formula	symmetry	system	functional	volume [Å³ per atom]	observed
SnPt2S4Se2	P3m1	-	HSE06+D3	21.0	-
SnSb2Se2Te2	Imm2	-	PET-MAD-S 1.6 (machine-learned potential)	31.6	-
Ti2PdAuGa4	Amm2	-	r2SCAN meta-GGA	16.1	-
MoB3	R-3m	-	DFT (PBEsol)	9.0	-
AuSn	Cmmm	-	r2SCAN meta-GGA	21.9	AuSn (P63/mmc): volume 22.35 Å³/atom (diffraction)
Pt6Ag2Zn	Fmmm	biaxial ε_∥ = +2.4%, (001) plane	r2SCAN meta-GGA	15.6	-
Cs2LiRhF6	P-3m1	-	MS-B86bl	19.3	-
Mg4P2BrCl	I-4	-	r2SCAN meta-GGA	25.9	-